CsTaB₂O₆ (P6̄2m) | r2SCAN | volume 14.5 Å³ per atom; vs experiment: CsTaB2O6 (Pmn21): volume = 14.41 Å³/atom (diffraction)
lead(II) tellurite (PbTeO₃) (P4₁) | HSE06 | calculated least direct gap 4.13 eV
Li₂SnF₄ (Immm) | r2SCAN+rVV10 | magnetic moment 0.00 μB per atom
Li₅ReO₆ (P3₁12) | r2SCAN, averaged at 300 K | mean hole mass 4.99 mₑ
Ti₂PoO₆ (P3̄1m) | r2SCAN+rVV10 | density 6.27 g/cm³ | energy above competing phases 3 meV/atom | cohesive energy 5.90 eV/atom
PbTaSe₂ (P6̄m2) | r2SCAN | share of sunlight that a flat surface absorbs 53 % | plasmonic quality −ε1/ε2 at 633 nm 0.00 | reflectance at 633 nm 37 % | share of daylight that a film 10 nm thick passes 44 %
fluorite-type lutetium dihydride (Fm3̄m) | r2SCAN | phonon-limited resistivity at 300 K 13.6 μΩ cm; vs experiment: resistivity = 9.3 μΩ cm (cubic fluorite, 295 K, four-probe resistivity)
thortveitite (scandium pyrosilicate) (C2/m) | r2SCAN | highest zone-centre line's slope with pressure 5.22 cm⁻¹ per GPa | highest zone-centre line's Grüneisen parameter 0.77 | slope with pressure of the highest Raman-active line 5.77 cm⁻¹ per GPa | least Grüneisen parameter of a zone-centre line above 50 cm⁻¹ -2.04 | bulk modulus under hydrostatic pressure 171 GPa | highest vibration at Γ, without the longitudinal shift 1159 cm⁻¹
LaCoC₂ (Amm2) | phonons alone in PBEsol, at 300 K | mean free path of electrons at 300 K 4.7 nm
Re₂BeAlSi₂ (P4mm) | r2SCAN | magnetic moment 0.13 μB per atom
TlAgCdSe₂ (P6₃mc) | r2SCAN+rVV10 | volume 26.6 Å³ per atom
Cs2Na3(CN2)2(N3) (Cm) | r2SCAN (remark: without LO-TO splitting) | highest zone-center phonon 2140 cm⁻¹
Ti₂Nb₂CuGe (F222) | PBEsol | logarithmic mean energy of the phonons that couple 17.8 meV | London penetration depth without defects 88 nm | coherence length without defects 80 nm | spread of the superconducting gap over the Fermi surface 35 % | product of λ and the phonons' mean square energy 232 meV²
Ac₂Cu₂I (P6̄m2) | anisotropic Eliashberg theory in PBEsol | superconducting temperature by anisotropic Eliashberg theory 0.2 K
BaTlPbH (P3m1) | HSE06 | calculated band gap 0.00 eV
Li₇NBr₄ (Immm) | r2SCAN+rVV10 | density 2.89 g/cm³ | energy above competing phases 25 meV/atom | cohesive energy 3.14 eV/atom
PbGeBr₂Cl₂ (P2₁/m) | r2SCAN+rVV10 | lowest optical vibration 27 cm⁻¹ | highest vibration at Γ, with the longitudinal shift 268 cm⁻¹ | total width of the hyperbolic ranges 178 cm⁻¹ | lowest polar vibration 37 cm⁻¹
Fe₇GaN₈ (F4̄3m) | r2SCAN, averaged at 300 K | mean hole mass 1.54 mₑ
MgPd6SnB (F-43m) | r2SCAN | volume 14.9 Å³ per atom
TeO2 (Pna21) | r2SCAN+rVV10 | magnetic moment 0.00 μB per atom
LaSbN2 (C2/c) | r2SCAN+rVV10 with independent particles and HSE06's gap, at long wavelengths | long-wave birefringence by independent particles 0.587 | long-wave refractive index by independent particles 3.09
ThCuPO (P4/nmm) | HSE06 with spin-orbit coupling | inversion energy by HSE06 (negative if inverted) -0.09 eV | band gap by HSE06 with spin-orbit coupling 0.00 eV | topological band gap by HSE06 0.00 eV
K₃Ti₂O₄F₃ (Fmm2) | r2SCAN+rVV10 | volume 13.5 Å³ per atom
Li₇(CN₂)₃(N₃) (P1̄) | the Bethe-Salpeter equation (on r2SCAN's bands) | binding energy of the lowest singlet exciton by the Bethe-Salpeter equation 2.839 eV | height of the first bright exciton above the lowest singlet 1872 meV | total oscillator strength of the first bright exciton 0.14 per nm³ | best-polarised oscillator strength of the first bright exciton 0.4 per nm³ | height of the lowest singlet exciton above the lowest triplet 975.4 meV
LuMgNiIn4 (P4/mmm) | r2SCAN | phonon-limited resistivity at 300 K along the best direction 9.37 μΩ cm | ratio of the highest to the lowest resistivity by direction 2.17 | phonon-limited resistivity at 77 K by Ziman's formula in r2SCAN 2.14 μΩ cm | rise of the phonon-limited resistivity with temperature at 300 K in r2SCAN 0.35 % per K | Drude lifetime of the electrons at 300 K in r2SCAN 15.7 fs | plasma energy in r2SCAN 5.23 eV
Ni₃CoO₆ (R3) | PBEsol, harmonic | lowest optical phonon at Γ (negative if imaginary) by PBEsol 199 cm⁻¹ | highest phonon at Γ without the LO shift by PBEsol 617 cm⁻¹ | lowest phonon among the waves that double the cell (negative if imaginary) by PBEsol 135 cm⁻¹ | most imaginary phonon (negative, or 0 if there is none) by PBEsol 0 cm⁻¹ | top of the phonon spectrum by PBEsol 617 cm⁻¹ | mean phonon frequency by PBEsol 397 cm⁻¹
La2ThBe3Si3 (P63/mcm) | r2SCAN+rVV10, at 300 K with vibrations | volume at 300 K with vibrations by r2SCAN 20.06 Å³ per atom
monoclinic silicon monoarsenide (C2/m) | r2SCAN+rVV10 | formation energy -0.11 eV per atom
Li2BaSnSe4 (I-42m) | r2SCAN | magnetic moment 0.00 μB per atom
half-Heusler HfPtGe (F4̄3m) | r2SCAN | formation energy -1.07 eV per atom
niobia (Nb₂O₅) (C2) | HSE06 | calculated band gap 2.61 eV; vs experiment: Nb2O5 (phase not stated): band gap = 3.49 eV (approximate)
thallium calcium bromide (TlCaBr₃) (Cmcm) | r2SCAN, of the electrons alone, at long wavelengths | refractive index 1.919 | birefringence 0.006